With r2SCAN+U+rVV10, we obtain for clinopyroxene CaMnSi2O6 an average volume per atom of 11.4 Å^3/atom. In the lab, it shows a volume of 11.48 Å³/atom (diffraction).
Calculations on Ag2S in P4/nmm, #129 with r2SCAN+D4 yield a theoretical energy band gap of 0.48 eV. When Ag2S (P21/c) is measured, the band gap is 0.9 eV (300 K).